Calculated properties

| compound | space group | case | functional | result | measured |
|---|---|---|---|---|---|
| Ag3CuSi2Te6 | P1, no. 1 | temperature: 300, bands: hse06, carriers: holes, doping: 19 | r2SCAN's bands fitted to HSE06's (with spin-orbit coupling) | HSE06 band gap of the underlying bands, including spin–orbit coupling 0.85 eV | - |
| Bi2ZrTiO7 | P41, no. 76 | - | HSEsol | volume 13.4 Å^3/atom | - |
| V3B7O13I | F-43c, no. 219 | - | r2SCAN+U | bulk modulus B 166 GPa | - |
| Ag2InGaTe4 | I-4, no. 82 | temperature: 900, bands: hse06, carriers: electrons, doping: 19 | phonons at Γ and the response to a field (r2SCAN+rVV10) | static dielectric constant used in AMSET 12.1; effective PO phonon energy ħω_PO 21 meV | - |
| KHg2NbMo2Te2Se4 | Cm, no. 8 | - | r2SCAN+rVV10 | crystallographic density Dx 7.40 g/cm3; E_compound − E_competing phases 33 meV/atom; crystal binding energy relative to isolated atoms 3.74 eV per atom | - |
| HgV2O6 | C2/m, no. 12 | - | a fit to the RPA's screening (on r2SCAN's bands) | range-separation parameter of the model dielectric function 1.39 Å⁻¹ | - |
| AcPb3(111) surface | Pm-3m, no. 221 | - | DFT-r2SCAN | electron work function 3.38 eV | - |
| TlAgS2 | I-42d, no. 122 | - | DFT-HSE06 | calculated direct band gap 0.38 eV; bandgap calculated with spin–orbit coupling (SOC) 0.39 eV | TlAgS2 (phase not stated): band gap 1.1 eV |
| chalcopyrite LiInTe2 | I-42d, no. 122 | - | DFT-HSE06 | calculated VBM–CBM gap 2.29 eV | band gap 1.46 eV (chalcopyrite) |
| LaTaO4 | C2/c, no. 15 | - | HSEsol | volume 13.4 Å^3/atom | LaTaO4 (Cmc21): volume 13.70 Å³/atom (diffraction) |
| MgNb3O8 | P2, no. 3 | nonmagnetic calculation | DFT-r2SCAN | volume 11.4 Å^3/atom | - |
| Cu2GeSb | P-6m2, no. 187 | - | DFT-r2SCAN | net spin moment 0.00 μ_B/atom | - |
| AlAsO4 | P3221, no. 154 | - | harmonic phonons in HSE06 (as a correction to r2SCAN's) | average phonon frequency (HSE06) 469 cm⁻¹; vibrational zero-point energy (ZPE) with the HSE06 hybrid functional 87.3 meV/atom; lowest phonon frequency at zone-boundary wavevectors that double the primitive cell (HSE06, imaginary taken as negative) 37 cm⁻¹; upper limit of the phonon spectrum calculated with HSE06 1061 cm⁻¹ | - |
| CaNiCo2O6 | P-31m, no. 162 | temperature: 300 | r2SCAN+rVV10 | highest principal lattice thermal conductivity (LTC) at 300 K from an r2SCAN phonon BTE calculation 47.76 W/m·K; isotopically pure average lattice thermal conductivity at 300 K (r2SCAN, BTE) 35.75 W/m·K; four-phonon scattering fraction for heat-carrying modes at 300 K from the Boltzmann transport equation with r2SCAN 4.7 %; mean free path above which phonons carry half of the heat at 300 K (Boltzmann transport, r²SCAN) 50.0 nm; lattice thermal conductivity along the a axis at 300 K from the Boltzmann transport equation with r2SCAN 47.76 W/m·K; κL along b at 300 K (r2SCAN, phonon BTE) 47.76 W/m·K | - |
| Si15C16P | I-43m, no. 217 | - | DFT-r2SCAN | minimum plasma energy over polarizations 3.14 eV; middle principal plasma frequency normalised by the highest 1; planar-surface αs 72 %; visible light transmission (VLT) at 10 nm film thickness 90 %; Q_LSP (−ε′/ε″) at 633 nm 0.00; 633 nm reflectivity 13 % | - |
| Na4PtIn | P63/mmc, no. 194 | - | DFT-r2SCAN | shear modulus G 6 GPa; Young modulus 16 GPa | - |
| Li4Lu2HfPt9Be38 | Imm2, no. 44 | - | DFT-r2SCAN | E_f -0.49 eV per atom | - |
| Rb2PtSe2 | Immm, no. 71 | temperature: 600, bands: hse06, carriers: electrons, doping: 19 | phonons at Γ and the response to a field (r2SCAN+rVV10) | static dielectric constant used in AMSET 8.2; effective PO phonon energy ħω_PO 14 meV | - |
| InSn4Sb5 | R3m, no. 160 | - | r2SCAN+rVV10 | volume 29.0 Å^3/atom | - |
| TaSe3 | P21/m, no. 11 | - | optB86b-vdW | crystallographic density Dx 7.87 g/cm3; E_compound − E_competing phases 30 meV/atom; N(EF) 0.25 per eV per atom | - |
| MgWSiO6 | P312, no. 149 | temperature: 300, grain: 20 | DFT-r2SCAN | κph ∥ c (300 K, BTE, r2SCAN) 22.09 W/m·K | - |
| Sc2Hg2O | Fd-3m, no. 227 | - | r2SCAN+rVV10 | bulk modulus B 91 GPa | - |
| AcNiGe3 | I4mm | - | DFT-r2SCAN | r2SCAN resistivity of a square wire of width 8 nm at 300 K 24.9 μΩ·cm | - |
| Sr2NiWO6 | I4/m, no. 87 | - | r2SCAN+U | E_f -2.63 eV per atom | - |
| ScZrTe3 | Imm2, no. 44 | - | DFT-r2SCAN | calculated VBM–CBM gap 0.00 eV | - |
| CuZn2Al | P4mm, no. 99 | - | DFT-PBEsol | crystallographic density Dx 6.70 g/cm3; E_compound − E_competing phases 81 meV/atom; N(EF) 0.33 per eV per atom | - |
| Na4NiO3 | Cc | element: Ni | harmonic phonons (r2SCAN+U, with PBEsol+U's Born charges) | minimum Γ-point optical phonon frequency using r2SCAN with a Hubbard U correction (imaginary modes negative) 57 cm⁻¹; highest Γ-point phonon frequency without LO-TO splitting (r2SCAN+U) 569 cm⁻¹; min ωph(q) over cell-doubling q (r2SCAN+U, < 0 if imaginary) 49 cm⁻¹; lowest phonon frequency ω_min in r2SCAN+U (negative if imaginary, otherwise set to 0) 0 cm⁻¹; maximum phonon frequency ω_max calculated with r²SCAN+U 611 cm⁻¹; ⟨ωph⟩ (r2SCAN+U) 260 cm⁻¹ | - |
| FeAsP | Pmn21, no. 31 | temperature: 900, bands: hse06, carriers: holes, doping: 19 | phonons at Γ and the response to a field (r2SCAN) | static dielectric constant used in AMSET 33.1; effective PO phonon energy ħω_PO 48 meV | - |
| Cs4Zn2SnGeTe8 | Cc, no. 9 | - | DFT-HSE06 | calculated VBM–CBM gap 1.27 eV | - |
| NaAg3NiPdO6 | R3c, no. 161 | - | DFT-r2SCAN | shear modulus G 35 GPa; Young modulus 97 GPa | - |
| TaNbO4 | Cmmm, no. 65 | - | Meep, on r2SCAN | photomask dense-line image contrast 99.4 %; mask's best-focus shift between two pitches 6.5 nm | - |
| (NF3)(CF4) | Cm, no. 8 | - | HSE06+D3 | net spin moment 0.00 μ_B/atom | - |